Calculated properties

Compound  Space group  Case  Method  Volume [Å³ per atom]  measured
hexagonal B6 Ta1 Zr2  P6/mmm, no. 191  -  MS1  10  -
scheelite ZrGeO4  -  (100)-plane biaxial strain: -0.8%  DFT (LDA)  10  unstrained ZrGeO4 (I41/a): volume = 10.41 Å³/atom (diffraction)
orthorhombic Ge1 Mg2 N4 Zr1  Pmn2_1, no. 31  -  DFT (LDA)  13  -
TaNi2P2  P-3m1  -  MACE-MPA-0 (machine-learned potential)  14  -
orthorhombic Ge2 Mo1 Si2 Ti1  Amm2, no. 38  -  HSE03  14  -
orthorhombic As3 Ga2 In1  Imm2, no. 44  -  AM05  25  -
tetragonal Ba1 In2 O4  I4_1/amd, no. 141  -  DFT-r2SCAN  16  Ba1 In2 O4 (P21/c): volume = 14.68 Å³/atom (diffraction)
chalcopyrite AgGaS2  I-42d  +2.4% uniaxial strain along [110]  MACE-MPA-0 (machine-learned potential)  22  unstrained AgGaS2 (I-42d): volume = 21.15 Å³/atom (diffraction)